{"formula": "CoMn", "sg": "Pm-3m", "xc": "PET-OMat-S (machine-learned potential)", "remark": "without LO-TO splitting", "highest-frequency Γ mode without LO–TO splitting [1/cm]": 264}
{"formula": "monoclinic AuHgPbP2", "sg": "Cm", "case": "-1.2% uniaxial strain along [001]", "xc": "PET-OMat-S (machine-learned potential)", "strain energy [meV per atom]": 0.298, "applied uniaxial stress (σ > 0 for tension) [GPa]": -0.352}
{"formula": "cubic CaOsS3", "sg": "Pm-3m", "xc": "DFT-PBEsol", "electronic DOS in a window of about ±0.2 eV centered on the Fermi energy [states/eV per atom]": 1.053, "spin polarisation of the electronic states near the Fermi level [%]": 16.76, "maximum spin magnetic moment on a single atom [μB]": 1.010}
{"formula": "zinc-blende aluminum nitride", "case": "+2% biaxial strain in the (111) plane", "xc": "MEAM (force field)", "mean atomic volume [Å^3/atom]": 10.6, "lab value": "unstrained AlN (P63mc): volume 10.43 Å³/atom (diffraction)"}
{"formula": "cubic Mo6PtAl", "sg": "Pm-3", "case": "+0.8% biaxial strain in the (110) plane", "xc": "DFT-PBEsol", "remark": "doubtful", "electronic DOS in a window of about ±0.2 eV centered on the Fermi energy [states/eV per atom]": 0.611}
{"formula": "orthorhombic LaPt", "sg": "Cmcm", "xc": "DFT-PBEsol", "ρ [g cm⁻³]": 11.41, "mean NN distance [Å]": 3.004, "cell length a [Å]": 3.940, "unit cell dimension b [Å]": 10.97, "cell length c [Å]": 4.497, "average La-site bond length (7 nearest neighbors) [Å]": 3.066, "lab value": "a = 3.974, b = 11.037, c = 4.558 Å (on the paper's own axes)"}
{"formula": "trigonal PbHg2SSe2", "sg": "P-3m1", "xc": "DFT-PBE", "formation enthalpy [eV atom⁻¹]": -0.18}
{"formula": "Ga2S3", "sg": "Imm2", "case": "at 6 GPa", "xc": "SCAN", "mean atomic volume [Å^3/atom]": 19.4, "lab value": "Ga2S3 (Cc) at ambient pressure: volume 21.34 Å³/atom (294 K, diffraction)"}
{"formula": "GeSi2O6", "sg": "C222", "case": "-2% biaxial strain in the (100) plane", "xc": "DFT-PBEsol", "remark": "doubtful", "shortest Ge–neighbor distance in the first coordination shell [Å]": 1.743, "first-shell Ge bond distance (max.) [Å]": 1.743}
{"formula": "tetragonal CsRbI2", "sg": "P4/mmm", "xc": "PBE+D3(BJ)", "isotropic shear modulus μ (Hill approximation) [GPa]": 7.88, "VRH Young's modulus [GPa]": 19.58, "elastic constant C11 [GPa]": 22.66, "elastic constant C12 [GPa]": 9.72, "elastic constant C13 [GPa]": 5.74}
{"formula": "HfZr2S6", "case": "two-dimensional (2D) nanosheet, +0.75% uniaxial strain in its plane, at right angles to a shortest lattice vector", "xc": "DFT-PBEsol", "strain energy [meV per atom]": 0.454, "in-plane uniaxial stress (+ tensile, − compressive) [N/m]": 0.568}
{"formula": "monoclinic Li3Co2NiO6", "sg": "C2/m", "xc": "DFT (LDA)", "electronic DOS in a window of about ±0.4 eV centered on the Fermi energy [states/eV per atom]": 0.462, "spin polarisation of the electronic states near the Fermi level [%]": 34.90, "maximum spin magnetic moment on a single atom [μB]": 0.814}
{"formula": "Y2GaN3", "sg": "P3m1", "xc": "SevenNet-l3i5 (machine-learned potential)", "isotropic shear modulus μ (Hill approximation) [GPa]": 19.05, "VRH Young's modulus [GPa]": 54.11, "elastic constant C11 [GPa]": 158.6, "elastic constant C12 [GPa]": 86.52, "elastic constant C13 [GPa]": 113.6, "elastic constant C33 [GPa]": 110.6}
{"formula": "rhombohedral HgCd2Zn2S5", "sg": "R3m", "case": "+3% biaxial strain in the (0001) plane", "xc": "DFT-PBEsol", "average electron effective mass [m0]": 0.09}
{"formula": "Ge3Si3N8", "sg": "P-6", "case": "+1% biaxial strain in the (0001) plane", "xc": "DFT-PBE", "remark": "without LO-TO splitting", "highest-frequency Γ mode without LO–TO splitting [1/cm]": 940}
{"formula": "orthorhombic TiWSi4", "sg": "Amm2", "xc": "DFT-r2SCAN", "electronic DOS in a window of about ±0.2 eV centered on the Fermi energy [states/eV per atom]": 0.514}